Pb2HgZnS4 (lead mercury zinc sulfide) [Cm]
functional: GGA-PBEsol
average electron effective mass: 0.22 m0

YScGa4N6 (yttrium scandium gallium nitride) [Cm], -1.6% biaxial strain in the (100) plane
functional: B3LYP
theoretical minimum vertical band gap: 4.377 eV

calcite calcium carbonate, +0.75% shear strain between [1-100] and [0001]
functional: MACE-MPA-0 (machine-learned potential)
E_strain: 0.073 meV/atom
shear component of the stress tensor: 0.242 GPa

2H-aluminum nitride
functional: LDA
ε(0): 8.4
measured: static permittivity = 8.5 (hexagonal)

Be-Pt compound Be12Pt [I4/mmm]
functional: CHGNet 0.3.0 (machine-learned potential)
V/N: 8.4 A^3/atom

NiClI, sheet, +1.2% biaxial strain in its plane
functional: GGA-PBE
remark: doubtful
ionization potential: 4.85 eV

rhombohedral bismuth [R-3m]
functional: PET-OMAD-S (machine-learned potential)
V/N: 34.4 A^3/atom
measured: volume = 35.38 Å³/atom (diffraction)

AuScCl4 (gold scandium chloride) [C2/m], at 3 GPa
functional: PET-MAD-S 1.6+D3(BJ) (machine-learned potential)
minimum optical phonon frequency ω_min at the Γ point (imaginary modes negative): -70.20 cm-1

CuSbF4 [R-3m]
functional: TPSS
ΔEf: -1.65 eV per atom

OsIrS4 [P2/m]
functional: LDA
V/N: 16.3 A^3/atom

CaMg2Sb2 (calcium magnesium antimonide) [P-3m1]
functional: WC
V/N: 27.8 A^3/atom
measured: volume = 28.51 Å³/atom (diffraction)

indium(III) antimonide [P4/nmm], on the lattice of InBi
functional: PBE+D3(BJ)
⟨dNN⟩: 3.051 Å
⟨dNN⟩ (Sb site, 4-fold coordination): 3.051 Å

Ag2In [P63/mmc], at 5 GPa
functional: GGA-PBE
average DOS within approximately ±0.2 eV of the Fermi level: 0.232 states/eV per atom

B2 CdY [Pm-3m]
functional: rSCAN
V/N: 26.0 A^3/atom
measured: volume = 25.72 Å³/atom (diffraction)

TaVFe2 [P4/mmm]
functional: PET-OMat-S (machine-learned potential)
C44: 71.30 GPa
VRH Poisson's ratio: 0.342
vL (polycrystal): 5.308 km s⁻¹
transverse elastic wave velocity in the polycrystal: 2.603 km s⁻¹
θD from elastic constants: 370.9 K

Fe-Co-Pd compound FeCo2Pd4 [R-3m]
functional: PET-OMat-S (machine-learned potential)
remark: without LO-TO splitting
top zone-centre optical mode: 239 cm-1